Crystal & Space group & Functional & Volume per atom [Å^3/atom] & observed \\
\hline
rhombohedral Pb7PoBr12 & R-3 & r2SCAN+rVV10 & 38.6 & - \\
CaMg2Au4Zn & R-3m & r²SCAN & 19.2 & - \\
orthorhombic Sr-Zn-In compound Sr2ZnIn2 & Amm2 & r²SCAN & 29.9 & - \\
trigonal cesium bismuth uranium selenide Cs3BiU2Se9 & P-3m1 & r2SCAN+rVV10 & 32.7 & - \\
orthorhombic Ba-Au-In compound Ba3AuIn & Fmmm & r²SCAN & 38.3 & - \\
Ca2Ni3PtP4 & P-4m2 & r²SCAN & 14.9 & - \\
cubic lanthanum copper manganese oxide La8CuMn7O24 & Pm-3m & r2SCAN+U & 11.8 & - \\
Chinese purple (BaCuSi2O6) & I41/acd & r²SCAN & 14.0 & volume 13.86 Å³/atom (diffraction) \\
RhPt2Sn4 & R-3m & r²SCAN & 20.9 & - \\
SrCaCdF6 & P-31c & r²SCAN & 16.7 & - \\
cubic Ba-Y-Mg compound BaYMg4 & F-43m & r²SCAN & 29.4 & - \\
C11H14Ag2I3NS2 & P-1 & r2SCAN+rVV10 & 13.5 & - \\